## Hf₂GeSiO₈ in I4̄
LDA results
remark: doubtful
theoretical band gap: 4.48 eV

## Au₂CuInBi in P3m1
PET-OMAD-S (machine-learned potential) results
bulk modulus: 89 GPa

## Na₄TiP₂O₉ in Cmme, under uniaxial strain of +2% in the [001] direction, other dimensions fixed
PET-OMAD-S (machine-learned potential) results
remark: without LO-TO splitting
highest zone-center phonon frequency: 1135 cm⁻¹

## B4 magnesium monoxide
PBE+D3(BJ) results
hole mass (harmonic mean over directions): 1.016 m_e

## RuCo3Si4 in R3, -1% biaxial strain in the (0001) plane
r2SCAN+rVV10 results
density of states within about 0.2 eV of the Fermi level: 0.361 states/eV per atom
spin polarisation near the Fermi level: -53.06 %
largest spin moment on one atom: 0.455 μB

## Al₃In in Pm3̄m, (111) plane strained biaxially by -1.5%
GGA-PBE results
lattice constant a: 4.229 Å
density: 4.302 g/cm³
mean distance to the nearest neighbour: 2.962 Å
shortest distance from In to its first shell of neighbours: 2.962 Å
longest distance from In to its first shell of neighbours: 3.018 Å
strain normal to the (111) plane: 1.311 %

## SnZnPF in P4/mmm
GGA-PBE results
density: 4.963 g/cm³
mean distance to the nearest neighbour: 2.381 Å
lattice constant a: 4.056 Å
lattice constant c: 4.761 Å
mean distance from the Zn site to its 2 nearest neighbours: 2.381 Å

## Er₄EuRh₆Sn₁₈ in F4̄3m
PBE+U results
volume: 23.7 Å³ per atom

## alpha-tungsten diphosphide
SevenNet-0 (machine-learned potential) results
volume: 14.9 Å³ per atom
experimental value: volume = 14.60 Å³/atom (diffraction)

## WMoTe₄ in P6̄m2, (0001) plane strained biaxially by +1%
rev-vdW-DF2 results
theoretical band gap: 0.70 eV

## GeSi15 in Amm2, +1.5% biaxial strain in the (010) plane
optB88-vdW results
theoretical band gap: 0.70 eV

## Hg₂SbI in P3m1
GGA-PBEsol results
density of states within about 0.2 eV of the Fermi level: 0.381 states/eV per atom
mean Fermi velocity: 6.835 10⁵ m/s

## Ru₂RhNi in P3m1
PET-OMat-S (machine-learned potential) results
bulk modulus: 250 GPa

## Y₃Sc₂InN₆ in P3m1, (0001) plane strained biaxially by +0.5%
GGA-PBE results
hole mass (harmonic mean over directions): 0.591 m_e
energy relative to the unstrained cell: 0.732 meV/atom
mean in-plane stress, positive in tension: 1.891 GPa

## Fe₂Ni in I4/mmm
PET-OMat-S (machine-learned potential) results
volume: 11.4 Å³ per atom

## Sr₂ZrSi₂O₈ in P4bm
GGA-PBE results
formation energy: -2.98 eV per atom

## ScB2N3 in Fmm2
LDA results
density of states within about 0.2 eV of the Fermi level: 0.238 states/eV per atom

## L12 Pt3Zn in Pm-3m
GGA-PBE results
volume: 15.2 Å³ per atom
experimental value: volume = 14.75 Å³/atom (diffraction)

## manganese metagermanate in R3c, under 10 GPa pressure
mBJ results
remark: not the ground state
net magnetic moment: 1.00 μB per atom

## HfZr in P-6m2, -3% biaxial strain in the (0001) plane
WC results
density of states within about 0.2 eV of the Fermi level: 1.039 states/eV per atom
mean Fermi velocity: 3.111 10⁵ m/s

## TaSi₃CGe₃ in Cm
PET-MAD-S 1.6 (machine-learned potential) results
bulk modulus: 94 GPa

## ZrPdS₄ in P2/m
rVV10 results
volume: 20.9 Å³ per atom

## potassium metatantalate in Cmcm
GGA-PBEsol results
volume: 19.8 Å³ per atom
experimental value: KTaO3 (Pm-3m): volume = 12.69 Å³/atom (298 K, diffraction)

## L10 PtZn in P4/mmm, (001) plane strained biaxially by +2%
PET-OMat-S (machine-learned potential) results
lowest optical phonon at the zone centre (negative if imaginary): 153.7 cm⁻¹

## CaTiCd₄Sb₄ in P2/m, under uniaxial strain of +2.4% in the [010] direction, other dimensions fixed
GGA-PBE results
density of states within about 0.2 eV of the Fermi level: 0.404 states/eV per atom
spin polarisation near the Fermi level: 72.89 %
largest spin moment on one atom: 1.814 μB

## YScTaNbO₈ in P2, [001] axis strained uniaxially by -2.4%
LAK results
theoretical band gap: 4.25 eV

## marcasite-type iron diselenide, (010) plane strained biaxially by +1%
GGA-PBEsol results
theoretical band gap: 0.28 eV
experimental value: unstrained FeSe2 (Pnnm): band gap = 0.9 eV

## spinel cadmium indium oxide, [110] axis strained uniaxially by +1.5%
WC results
energy relative to the unstrained cell: 1.161 meV/atom
uniaxial stress, positive in tension: 1.850 GPa

## ZnSn₃O₄ in P4mm
r2SCAN+rVV10 results
remark: doubtful
mean electron effective mass: 0.52 electron masses

## Sc₂GaAlO₆ in Cm, [100] axis strained uniaxially by -1.5%
GGA-PBEsol results
mean electron effective mass: 0.57 electron masses

## HfTi3Si4 in Pm, +2% biaxial strain in the (001) plane
LDA results
density of states within about 0.2 eV of the Fermi level: 0.318 states/eV per atom

## Lu₂AgTl in Fm3̄m, under 3 GPa pressure
GGA-PBEsol results
lowest optical phonon at the zone centre (negative if imaginary): 72.77 cm⁻¹